{"compound": "GaIn2As3", "space_group": "No. 44", "method": "PET-OMAD-S (machine-learned potential)", "volume [Å³/atom]": 26.3}
{"compound": "AlB4N5", "space_group": "No. 160", "method": "DFT-PBE", "volume [Å³/atom]": 6.9}
{"compound": "Y2Ba3S6", "space_group": "No. 139", "method": "DFT-PBE", "volume [Å³/atom]": 31.1}
{"compound": "L12 FeNi3", "method": "DFT-PBEsol", "volume [Å³/atom]": 10.6, "lab value": "volume = 11.14 Å³/atom (diffraction)"}
{"compound": "SiO2", "space_group": "No. 9", "system": "[100] axis strained uniaxially by -4.5%", "method": "non-SCC DFTB (tight binding)", "remark": "doubtful", "volume [Å³/atom]": 14.0, "lab value": "unstrained SiO2 (Cc): volume = 14.65 Å³/atom (diffraction)"}
{"compound": "ZnPb2S2Se", "space_group": "No. 164", "method": "PET-OMat-S (machine-learned potential)", "volume [Å³/atom]": 24.1}
{"compound": "Ti3HfO8", "space_group": "No. 12", "system": "biaxially strained by +3.6% in the (001) plane", "method": "PET-OMat-S (machine-learned potential)", "volume [Å³/atom]": 11.5}
{"compound": "Zn", "space_group": "No. 191", "method": "DFT-PBEsol", "volume [Å³/atom]": 14.6, "lab value": "Zn (P63/mmc): volume = 15.21 Å³/atom (diffraction)"}